First-principles data

Experimentally, unstrained KSrCO3F (P-6m2) has a volume of 16.07 Å³/atom (293 K, diffraction). According to LDA, KSrCO3F (P-6m2, hexagonal) (-1% biaxial strain in the (0001) plane) has an atomic volume of 14.6 Å³/atom.
At the LDA level, Mg2SnO4 (C2/m) shows an atomic volume of 12.6 Å³/atom.